First-principles data

DFT (r2SCAN) predicts that a (30-31)-oriented surface of Li-Pt compound Li2Pt (space group #191) has a WF of 2.92 eV.
r2SCAN+rVV10 gives Ba2CuO2Cl (space group #166) an atomic volume of 24.6 Å3/atom. Experiment gives Ba2CuO2Cl (R-3m) a volume of 24.99 Å³/atom (diffraction).
r2SCAN gives NiSi2 on Si, type B, 1/3 P in plane 0, doped to 3 × 10²⁰ cm⁻³ an electron injection barrier of 0.378 eV, a depth at which the Fermi level lies in the slab's own bands of 0.00 eV and a log10 of ρc for the p-type contact of -8.72 Ω cm².
r2SCAN+rVV10 gives Th2Co2Bi (space group Pmmn) a density of 11.45 g cm⁻³, a decomposition energy (negative if stable) of 173 meV per atom, a cohesive energy of 5.28 eV atom⁻¹ and a density of states at the Fermi level of 0.65 per eV per atom.